DFT results

Cu6ZnBi [Pmm2] (-2% biaxial strain in the (010) plane) was studied in r²SCAN, where its lattice parameter a equals 4.124 Å, its b lattice parameter equals 5.989 Å, its unit cell dimension c equals 4.512 Å, its calculated density equals 9.771 g/cm3, its average distance from each atom to its closest neighbor equals 2.553 Å and its minimum distance from Cu to its nearest neighbors equals 2.483 Å.

In2GaP2Sb [P3m1] was studied in PET-MAD-S 1.6+D3(BJ) (machine-learned potential), where its bulk modulus B0 equals 61 GPa.

Ba2ZrTiO6 [Fm-3m] (biaxially strained by +1.5% in the (001) plane) was studied in B3LYP, where its calculated lowest direct band-gap energy E_dir equals 4.112 eV.

Within PBEsol, WOS [Cmmm] is found to have a longest S–neighbour distance in the first coordination sphere of 2.372 Å.

Within MACE-MPA-0 (machine-learned potential), GaAl3P3As [R3m] (uniaxial [0001] strain of -1.2%) is found to have a strain energy of 1.356 meV atom⁻¹ and a longitudinal stress in uniaxial tension (+) or compression (−) of -1.700 GPa.

Within r²SCAN, LaNiSi2 [Cmcm] is found to have a mean atomic volume of 18.1 Å3/atom.

When BP (F-43m) is measured, the volume is 11.68 Å³/atom (diffraction). wurtzite BP [P63mc] was studied in r²SCAN, where its mean atomic volume equals 11.7 Å3/atom.

Sc3BTl [Pm-3m] was studied in LDA, where its N(E) within ~0.2 eV of EF equals 0.877 states/eV per atom, its isotropic shear modulus μ (Hill approximation) equals 58.20 GPa, its E_VRH equals 142.5 GPa, its elastic constant C11 equals 173.1 GPa, its elastic constant C12 equals 42.61 GPa and its elastic constant C44 equals 53.92 GPa.

Within PBE+D3(BJ), Ga4NPAs2 [Pmm2] is found to have a heat of formation of 0.22 eV per atom.

In the lab, unstrained NaNbO3 (Pbcm) shows a smallest direct gap of 4.45 eV (295 K, spectroscopic ellipsometry). Within PBE, ilmenite sodium niobate (+2% strain along the [11-20] axis, no transverse cell relaxation) is found to have a calculated lowest direct band-gap energy E_dir of 3.979 eV.

A sheet of Sn2Ge2S4TeSe3 was studied in PBEsol (remark: doubtful), where its work function equals 5.61 eV.

Within r²SCAN, Ti2SiGeO8 [Immm] (biaxially strained by +1.5% in the (001) plane) is found to have a mean atomic volume of 9.7 Å3/atom.

Pd2GeIn [C222] (at a pressure of 10 GPa) was studied in SCAN, where its N(E) within ~0.2 eV of EF equals 0.442 states/eV per atom and its mean magnitude of the group velocity on the Fermi surface equals 6.262 10⁵ m/s.

Within MS2, wurtzite aluminum nitride [P63mc] (biaxially strained by -1% in the (10-10) plane) is found to have a CBM effective mass of 0.29 mₑ.

When Bi2O3 (β, tetragonal, P-421c) is measured, the band gap is 2.58 eV. bismuth oxide [Fd-3m] was studied in HSE06@PBE, where its calculated lowest direct band-gap energy E_dir equals 4.066 eV.

Within PBE, ZrTa3Nb4N8 [P3m1] (biaxially strained by -0.5% in the (0001) plane) is found to have a mean atomic volume of 10.8 Å3/atom.

HgZnS2 [R3m] (+3% biaxial strain in the (0001) plane) was studied in Stillinger-Weber (force field), where its lowest optical phonon frequency at Γ (imaginary shown as negative) equals 78.48 1/cm.

Nb2WMo [Pmm2] (biaxially strained by -1% in the (001) plane) was studied in PBE, where its mean atomic volume equals 16.7 Å3/atom.

Within PBEsol, TaNb2C3 [Immm] (+0.5% biaxial strain in the (001) plane) is found to have a mean atomic volume of 11.1 Å3/atom.

Within PET-OMAD-S+D3(BJ) (machine-learned potential), GaAl2As3 [P3m1] (-1.6% uniaxial strain along [1-100]) is found to have a strain energy of 1.779 meV atom⁻¹ and a longitudinal stress in uniaxial tension (+) or compression (−) of -1.574 GPa.

Ag2MgGeS4 [C2] was studied in HSE06, where its calculated energy band gap equals 2.39 eV.

YScN2 [P-3m1] was studied in PET-OMat-S (machine-learned potential), where its mean atomic volume equals 13.1 Å3/atom.

Within PBEsol, CdZn2Te3 [P3m1] is found to have a mean atomic volume of 30.0 Å3/atom.

Within r²SCAN, TiMo2CrB4 [Amm2] (+2% biaxial strain in the (100) plane) is found to have a N(E) within ~0.2 eV of EF of 0.373 states/eV per atom, a spin polarization ratio near the Fermi energy of 45.24 % and a largest local spin magnetic moment μ_spin of 2.155 μB.

Within MACE-MPA-0 (machine-learned potential), MoAg [Cmmm] (uniaxial [100] strain of -1.2%) is found to have a lowest optical phonon frequency at Γ (imaginary shown as negative) of 77.60 1/cm.

PtNi3Si4 [Pm] (+2.25% shear, axes [100] and [010]) was studied in PBE, where its average distance from each atom to its closest neighbor equals 2.320 Å, its minimum distance from Ni to its nearest neighbors equals 2.263 Å and its longest Ni–neighbour distance in the first coordination sphere equals 2.804 Å.

ScSbSe2Te [R3m] (+0.75% uniaxial strain along [1-100]) was studied in HSEsol, where its calculated energy band gap equals 0.72 eV.

Within MACE-MPA-0 (machine-learned potential), Ti3Hf2CrN6 [P-6] is found to have a lowest optical phonon frequency at Γ (imaginary shown as negative) of 107.3 1/cm.

Al2NP [P-6m2] was studied in SCAN, where its CBM effective mass equals 0.16 mₑ.

Within revPBE+D3(BJ), AgCu3As4S4 [Pm] (biaxially strained by -2% in the (001) plane) is found to have a N(E) within ~0.4 eV of EF of 0.095 states/eV per atom.

A sheet of HfZrSn2Se8 (+2.4% in-plane uniaxial strain perpendicular to the shortest lattice vector, other dimensions fixed) was studied in PBEsol, where its work function equals 5.82 eV.

Within r²SCAN, Mn2SSe [P4mm] (biaxially strained by +1.5% in the (001) plane) is found to have a magnetic moment of 0.00 μB per atom.